crystal  space group  case  method  remark  result  observed
MgHfCu2Ga2  P-3m1  -  r2SCAN+D3(BJ)-ATM+SOC  -  volume 15.7 Å³ per atom  -
nine-layer rhombohedral BaRuO<sub>3</sub>  -  -2.4% uniaxial strain along [11-20]  PBEsol  -  energy relative to the unstrained cell 3.720 meV/atom; uniaxial stress, positive in tension -3.703 GPa  -
InAlO<sub>3</sub>  R-3, rhombohedral  -  HSE06  -  calculated smallest direct gap 4.548 eV  -
SiTe<sub>2</sub>  Ibam, orthorhombic  -0.75% biaxial strain in the (001) plane  vdW-DF3-opt1  -  lowest optical phonon at the zone centre (negative if imaginary) 50.56 cm⁻¹  -
V4Si3Ge  R3  -  r2SCAN  -  lattice constant a 6.685 Å; lattice constant c 8.282 Å; density 5.606 g/cm³; mean distance to the nearest neighbour 2.395 Å  -
W<sub>2</sub>Co<sub>3</sub>Al  Cmmm, orthorhombic  -3.6% biaxial strain in the (001) plane  r2SCAN  -  longest distance from Al to its first shell of neighbours 2.813 Å; strain normal to the (001) plane 3.993 %  -
HSF  P2<sub>1</sub>2<sub>1</sub>2<sub>1</sub>, orthorhombic  -  rVV10  doubtful: it relaxed to a cell whose proportions differ from the given one's by over 8%  lowest optical phonon at the zone centre (negative if imaginary) 60.54 cm⁻¹  -
MgAlInS<sub>4</sub>  P222, orthorhombic  -  vdW-DF  -  calculated band gap 1.68 eV  -
RbBa<sub>2</sub>TlI<sub>6</sub>  R3, rhombohedral  -  r2SCAN  -  electron effective mass 1.31 electron masses  -
L21 TiCu<sub>2</sub>Al  -  +2% biaxial strain in the (110) plane, other dimensions held  EAM (force field)  -  energy relative to the unstrained cell 5.089 meV/atom; mean in-plane stress, positive in tension 2.749 GPa  -
Rb<sub>2</sub>CuAuC<sub>4</sub>  Pmmm, orthorhombic  at 1.5 GPa  evGW@r2SCAN  -  calculated band gap 3.50 eV  -
Hg2Zn3S2Te3  R3m  -0.5% biaxial strain in the (10-10) plane  HSE06  -  energy relative to the unstrained cell 0.413 meV/atom; mean in-plane stress, positive in tension -0.470 GPa  -
VTaCSe<sub>2</sub>  P3m1, trigonal  -  LDA  -  formation energy -0.80 eV per atom  -
CsAuS  Cmcm, orthorhombic  -  r2SCAN+D4  -  calculated band gap 2.18 eV  -
FeB-type TiSi  Pnma  -  CHGNet 0.3.0 (machine-learned potential)  -  volume 14.8 Å³ per atom  -
ordered MgGe<sub>0.5</sub>Sn<sub>0.5</sub>  I4/mmm, tetragonal  -  HSE06  -  bulk modulus 54 GPa  -
cubic Laves phase NbCr<sub>2</sub>  -  -  HSE06  -  formation energy 0.70 eV per atom  formation enthalpy -8.701 kJ/mol, or -0.03006 eV/atom (drop solution calorimetry)
HfSTe  R-3m  -  rVV10  -  formation energy -1.21 eV per atom  -
CuNiGaAl  P4mm, tetragonal  -  PBEsol  -  density of states within about 0.2 eV of the Fermi level 0.238 states/eV per atom; mean Fermi velocity 8.641 10⁵ m/s; shear modulus (Hill average) 50.94 GPa; Young's modulus (Hill average) 137.2 GPa; elastic constant C11 181.4 GPa; elastic constant C12 133.4 GPa  -
WSnMo<sub>2</sub>S<sub>8</sub>  P-6m2, hexagonal  -  rVV10  -  density of states within about 0.4 eV of the Fermi level 0.086 states/eV per atom; shear modulus (Hill average) 21.16 GPa; Young's modulus (Hill average) 56.13 GPa; elastic constant C11 184.4 GPa; elastic constant C12 56.17 GPa; elastic constant C13 12.91 GPa  -
geikielite (MgTiO3)  R-3  -  PBEsol  -  volume 10.2 Å³ per atom  volume 10.25 Å³/atom (diffraction)
Ti<sub>2</sub>TaNbN<sub>4</sub>  I4/mmm, tetragonal  -  HSE06  -  density of states within about 0.2 eV of the Fermi level 0.352 states/eV per atom  -
LuZn3InO6  R3m  -  PBEsol  -  elastic constant C13 80.75 GPa; elastic constant C33 201.3 GPa; elastic constant C44 41.49 GPa; Poisson's ratio (Hill average) 0.350; longitudinal speed of sound in a polycrystal 5.357 km/s; transverse speed of sound in a polycrystal 2.572 km/s  -
open-framework Si (Si24)  -  +1% biaxial strain in the (010) plane  HSE06  -  calculated smallest direct gap 1.088 eV; energy relative to the unstrained cell 2.442 meV/atom; mean in-plane stress, positive in tension 1.786 GPa  unstrained Si (Cmcm): smallest direct gap 1.39 eV (powder, optical absorption edge)